| compound | space group | case | method | remark | result | observed |
|---|---|---|---|---|---|---|
| TaTiCo6 | Pmm2, no. 25 | - | r2SCAN+rVV10 | doubtful | density of states within about 0.4 eV of the Fermi level 0.781 states/eV per atom; spin polarisation near the Fermi level -47.48 %; largest spin moment on one atom 1.614 μB | - |
| AlB2-type HfB2 | P6/mmm, no. 191 | Hf-site W, 1 in 8 | DFT (LDA) | - | density of states within about 0.4 eV of the Fermi level 0.160 states/eV per atom | - |
| Zr6RhSn | Pm-3, no. 200 | Rh-site Pt, 1 in 4 | AM05 | doubtful: it includes the strain energy of another functional's geometry | substitution energy -1.1 eV | - |
| Sc4PS4 | I4/m | (110) surface, 11.5 Å film | HSEsol | - | work function 3.5 eV | - |
| cubic Laves phase TiCo2 | - | - | SOGGA11 | - | density of states within about 0.4 eV of the Fermi level 1.597 states/eV per atom | - |
| Sc2MnTiO6 | R3 | Cu substituting for Mn, 1 in 4 | DFT-PBEsol | - | net spin moment of the cell 14 μB; largest spin moment on one atom 3.779 μB | - |
| PtCuAl4(100) slab | C2/m, no. 12 | 6.7 Å film | DFT-PBEsol | - | work function 4.3 eV | - |
| AlBN2 | P-4m2, no. 115 | - | hybrid DFT (HSE06) | - | calculated band gap 3.9 eV | - |
| Li2TeCl6 | P-31m | neutral Cl vacancy, 27-atom cell, from the pure elements | DFT (LDA) | doubtful: it includes the strain energy of another functional's geometry | defect formation energy 2.3 eV | - |
| SrCaPI | R3m, no. 160 | - | PET-OMAD-S+D3(BJ) (machine-learned potential) | - | energy of formation -1.6 eV per atom | - |
| BaMgTe2O7 | Ama2 | Sr substituting for Ba, 1 in 4 | hybrid DFT (HSE06) | - | calculated widest gap near the Fermi level 3.844 eV; calculated gap between filled and empty levels 3.844 eV | - |
| Ba2LaFeO6 | Fm-3m, no. 225 | neutral vacant Ba site, 30-atom cell | DFT (r2SCAN) | not the ground state | net spin moment of the cell 11 μB; largest spin moment on one atom 2.506 μB | - |
| KInCl3 | R-3 | - | DFT (LDA) | doubtful: it includes the strain energy of another functional's geometry | energy of formation -1.6 eV per atom | - |
| Ag3Sn | Imm2 | - | DFT (r2SCAN) | - | volume 19 Å³ per atom | Ag3Sn (Pmmn): volume 18.49 Å³/atom (diffraction) |
| Rb2TcCl6 | Fm-3m, no. 225 | Cl-site Se, 1 in 24 | DFT-PBEsol | - | density of states within about 0.4 eV of the Fermi level 0.745 states/eV per atom | - |
| Sr2Mg5Si3 | Cmm2 | Ba substituting for Sr (12-fold site), 1 in 6 | rMS-RPBEl | - | density of states within about 0.4 eV of the Fermi level 0.259 states/eV per atom | - |
| YInSn | P3m1, no. 156 | - | hybrid DFT (HSE06) | - | density of states within about 0.2 eV of the Fermi level 0.114 states/eV per atom | - |
| Sc4GaAl2N7 | Cm, no. 8 | neutral vacant Sc site (site 1 of 4), 28-atom cell | hybrid DFT (HSE06) | doubtful: the moment doesn't fit the electron count, so bands are partly filled on this k-mesh | calculated widest gap near the Fermi level 1.371 eV; calculated gap between filled and empty levels 0.000 eV; net spin moment of the cell 1.5 μB; largest spin moment on one atom 0.402 μB | - |
| HfTi3P2 | I4mm, no. 107 | neutral vacant Hf site, 30-atom cell | vdW-DF3-opt2 | - | density of states within about 0.4 eV of the Fermi level 0.720 states/eV per atom | - |
| Ag4ZnIn2(001) slab | C2/m, no. 12 | 14.6 Å film | r2SCAN+SOC | doubtful | density of states within about 0.2 eV of the Fermi level 0.322 states/eV per atom | - |
| Sr2H3NO6 | P-62m, no. 189 | Sr-site K, 1 in 4 | DFT-PBEsol | - | net spin moment of the cell 1 μB; largest spin moment on one atom 0.125 μB | - |
| Hf3Zr2Se6Te4 | P3m1, no. 156 | neutral vacant Se site (site 1 of 6), 45-atom cell | r2SCAN+D3(BJ)+SOC | - | density of states within about 0.4 eV of the Fermi level 0.322 states/eV per atom | - |
| Cs4Mg2Pb2AsP3 | Fmm2 | - | PET-MAD-S 1.6 (machine-learned potential) | - | highest zone-centre vibration of the computed cell 240.0 cm⁻¹; energy of mixing from Cs2MgPbP2 and Cs2MgPbAs2 in the P-4m2 structure -1.105 meV/atom | - |
| NbRu2RhAl2 | P4mm, no. 99 | - | hybrid DFT (HSE06) | - | calculated band gap 0.0 eV | - |